First-principles data

[DFT (PBE)] Na8MnP4 (Fd-3m, No. 227): lattice constant a = 13.36 Å
[SevenNet-l3i5 (machine-learned potential)] PbFI, two-dimensional crystal, biaxial in-plane strain ε = +1.5%: energy relative to the unstrained cell = 1.932 meV/atom, mean in-plane stress, positive in tension = 0.670 N/m
[MACE-MPA-0 (machine-learned potential)] HfMo2TiO8 (Pm), at 8 GPa (remark: doubtful: it relaxed to a cell whose proportions differ from the given one's by over 8%): volume = 12 Å³ per atom
[PET-OMat-S (machine-learned potential)] Ru3Cu (P-6m2, No. 187): formation energy = 0.1 eV per atom
[PBE+U] Na2Mn2F7 (Imm2, No. 44): formation energy = -2.9 eV per atom
[HSE06@PBE] α-cristobalite-like carbon dioxide, (001) plane strained biaxially by -3.6%, remaining dimensions unchanged: computed band gap = 9.1 eV
[PET-OMAD-S (machine-learned potential)] defect chalcopyrite zinc indium selenide, (001)-plane biaxial strain: +2% (remark: without LO-TO splitting): highest zone-center phonon frequency = 207 cm⁻¹
[DFT (PBEsol)] FePtNi6 (Pmm2, No. 25), (001)-plane biaxial strain: +0.5%: volume = 11 Å³ per atom
[PBE+D4] Cu2Al2S3Se (C2, No. 5): mean electron effective mass = 0.19 electron masses
[DFT (PBEsol)] HfZrO4 (P21/c): shortest distance from Zr to another atom = 2.091 Å
[GFN1-xTB (tight binding)] Zr2SSe3 (P3m1, No. 156) (remark: doubtful: it relaxed to a cell whose proportions differ from the given one's by over 8%): bulk modulus = 48 GPa
[revPBE] Ti3Mo5N8 (Pmm2, No. 25) (remark: doubtful: it includes the strain energy of another functional's geometry): formation energy = -1.0 eV per atom
[PET-MAD-S 1.6 (machine-learned potential)] Hf2ZrCP (R3m, No. 160): lowest optical phonon at the zone centre (negative if imaginary) = 84.96 cm⁻¹
[DFT (LDA)] SnSiGe2 (Pm, No. 6), under +4.5% shear between [001] and [010]: computed band gap = 0.0 eV
[DFT (PBEsol)] InGaSe2 (Pmn21): volume = 24 Å³ per atom
[DFT (PBE)] LiCaCu4 (Cmmm): formation energy = -0.1 eV per atom
[DFT (PBEsol)] BaAl2ZrO6 (R32, No. 155): computed smallest direct gap = 3.095 eV
[rigid-ion Morse (force field)] zirconium orthogermanate (Pmmm, No. 47): volume = 11 Å³ per atom [measured: ZrGeO4 (I41/a): volume = 10.41 Å³/atom (diffraction)]
[PET-OMat-S (machine-learned potential)] Ni3Cu3Sb2 (Pmm2): formation energy = 0.0 eV per atom
[PET-MAD-S 1.6 (machine-learned potential)] zinc silicon nitride (P-6m2, No. 187): elastic constant C11 = 283.3 GPa, elastic constant C12 = 327.8 GPa, elastic constant C13 = 13.83 GPa, elastic constant C33 = 102.1 GPa, elastic constant C44 = 5.69 GPa
[DFT (PBEsol)] CaBaHf2O6 (Amm2, No. 38): mean electron effective mass = 0.60 electron masses
[DFT (PBEsol)] SrFeCO2 (P4/mmm, No. 123), uniaxial strain ∥ [001]: -3%: net magnetic moment = 0.3 μB per atom
[DFT (PBEsol)] W4S5Se3 (Cm), +0.5% uniaxial strain along [001]: computed smallest direct gap = 1.134 eV
[SevenNet-0 (machine-learned potential)] LaH2F (P6/mmm, No. 191): formation energy = -1.7 eV per atom
[PET-MAD-S 1.6 (machine-learned potential)] Mg5Hg3 (P6_3/mcm, No. 193), under +4.5% shear between [1-100] and [11-20]: energy relative to the unstrained cell = 3.581 meV/atom, shear stress = 1.143 GPa
[DFT (PBE)] Sr2HfSnO6 (Fm-3m, No. 225), 4.5 GPa: volume = 14 Å³ per atom
[vdW-DF] iridium(IV) oxide, two-dimensional crystal, biaxial in-plane strain ε = +1%: lowest optical phonon at the zone centre (negative if imaginary) = 394.7 cm⁻¹
[MACE-MPA-0 (machine-learned potential)] ScLuAl2O6 (P-3m1, No. 164) (remark: without LO-TO splitting): highest zone-center phonon frequency = 775 cm⁻¹
[PBE+D3] Al3InAs4 (P-43m), -0.5% uniaxial strain along [110]: volume = 24 Å³ per atom
[r2SCAN+rVV10] barium aluminum tantalate (Fm-3m, No. 225): mean electron effective mass = 0.91 electron masses
[PBE+U] K2CoV2O7 (P-421m): volume = 18 Å³ per atom
[DFT (PBE)] bismuth(III) chloride (Pm-3m, No. 221), (001)-plane biaxial strain: -2%: energy relative to the unstrained cell = 10.10 meV/atom, mean in-plane stress, positive in tension = -2.104 GPa